Within r²SCAN+rVV10, IrO4PSn3 (R3, #146) is found to have a V/N of 15.2 A^3/atom. Within r²SCAN, of the electrons alone, at long wavelengths, Cl6LaLiTl2 (Fm-3m, #225) is found to have a birefringence of 0.000 and an index of refraction (n) of 1.850. Within r²SCAN+rVV10, BaO8Tl4V2 (P42/mnm, #136) is found to have an enthalpy of formation of -2.08 eV/atom. BrISc (C2/m, #12) (without spin polarization) was studied in r²SCAN+rVV10, where its V/N equals 29.7 A^3/atom. In2Pd2Sr (I4/mmm, #139) was studied in r²SCAN, where its integrated solar absorptance A_sol of an optically flat surface equals 32 %, its quasi-static Q_LSPR (−ε_1/ε_2) at 633 nm equals 0.95, its power reflection coefficient at 633 nm equals 69 % and its light transmittance τ_v of a layer of thickness 10 nm under daylight illumination equals 47 %. Within r²SCAN with independent particles and HSE06's gap, at 589 nm, Na3Hg6Sn4F23 (C2) is found to have a Δn at 589 nm (for hν < direct E_g) of 0.659 and a real part of the refractive index at 589 nm (provided the direct gap exceeds the photon energy) of 1.88. MnPRh3 (P4/nmm, #129) was studied in r²SCAN, from the Fermi surface, where its ⟨ħω_p⟩ equals 3.60 eV. Within r²SCAN, Ba2NiSi3 (P-62m, #189) is found to have a V/N of 24.4 A^3/atom. Within crystal optics for second-harmonic generation (r²SCAN+rVV10's bands, shifted to HSE06's gap), ordered ZnTe0.5Se0.5 (I-42d, #122) (wavelength: 1550) is found to have a birefringence Δn at 1550 nm of 0.012 and a shortest phase-matched second-harmonic wavelength of 2454 nm. BaSi2 (P6/mmm) (compare: structure) was studied in RPBE, where its RPBE equilibrium volume equals 26.15 A^3/atom and its ΔE_f (RPBE) equals -0.300 eV/atom. Experiment gives BaSi2 (P6/mmm) a volume of 26.87 Å³/atom (diffraction). Experiment gives BaSi2 (Pnma) a formation enthalpy of -0.529 eV/atom (298 K). Sb4SeTe2 (R-3m, #166) (temperature: 300, doping: 20) was studied in LDA, where its two-signed Seebeck coefficient at room temperature equals 0 μV/K. Within PBEsol, CILa2 (P63/mmc, #194) is found to have a total magnetic moment per atom of 0.00 μB/atom. Within r²SCAN, of the electrons alone, at long wavelengths, NbO4Y (I41/amd, #141) is found to have an index of refraction (n) of 1.942 and a birefringence of 0.146. Within r²SCAN+rVV10, Cl3Lu (C2/m, #12) is found to have a static dielectric constant of 5.4. BNO6Pb2 (P3, #143) was studied in r²SCAN+rVV10, where its total magnetic moment per atom equals 0.00 μB/atom. Within r²SCAN+U, CoF6Ge (R-3, #148) is found to have a total magnetic moment per atom of 0.00 μB/atom. Within HSE06, Cl2OTi (Imm2, #44) is found to have a calculated smallest valence-to-conduction band separation at the same k-point of 3.38 eV. Within r²SCAN+rVV10, delafossite CuN2Ta (R-3m, #166) is found to have a calculated E_P at the smallest direct gap of 1.74 eV. Within r²SCAN, Cs2PbGeCl6 (Pc) is found to have a V/N of 33.5 A^3/atom. Cs3FH4Pd (P4/mmm, #123) was studied in r²SCAN+rVV10, where its theoretical density equals 4.49 g/cc, its ΔE vs. competing phases equals 5 meV/atom and its cohesive energy of the solid equals 2.81 eV/atom. Within r²SCAN+D3, HLi2N (P21/m, #11) is found to have an enthalpy of formation of -0.62 eV/atom. In experiments on HLi2N (cubic), the formation enthalpy is -221 kJ/mol, or -0.573 eV/atom (298 K). MnNiO2 (R-3m, #166) was studied in r²SCAN+U, where its total magnetic moment per atom equals 0.00 μB/atom. BeF4Pb (I-42m, #121) was studied in DD-RSH-CAM with spin-orbit coupling, where its calculated difference between the lowest direct and fundamental band gaps (E_dir − E_g) in DD-RSH-CAM equals 0.16 eV. Within r²SCAN+rVV10, GaKSe2 (I4/mcm, #140) is found to have a static dielectric constant of 8.4. Within r²SCAN, LiCu3Zn2 (P-62m) is found to have a theoretical density of 7.40 g/cc, a ΔE vs. competing phases of 32 meV/atom, a cohesive energy of the solid of 2.79 eV/atom and a total DOS at the Fermi energy of 0.26 per eV per atom. B2BaO6Zr (R-3, #148) was studied in PBEsol, at 300 K with vibrations, where its finite-temperature volume V at room temperature (DFT-PBEsol, vibrations included) equals 13.08 A^3/atom. Measurements on B2BaO6Zr (R3c) find a volume of 13.07 Å³/atom (diffraction). monoclinic AlNbO4 was studied in HSE06, where its calculated smallest valence-to-conduction band separation at the same k-point equals 5.35 eV. Within HSE06, Li8O6Te (R-3, #148) is found to have a calculated energy band gap of 3.61 eV. Within r²SCAN, hexagonal LiBH4 (P63mc) is found to have a V/N of 9.1 A^3/atom. Within r²SCAN, LaTaON2 (Pmc21) is found to have a V/N of 13.3 A^3/atom. Within r²SCAN, CdLa2O2Se2 (P42/nmc, #137) is found to have a total magnetic moment per atom of 0.00 μB/atom. AsKO2 (Pbcm, #57) was studied in HSE06, where its calculated smallest valence-to-conduction band separation at the same k-point equals 5.21 eV.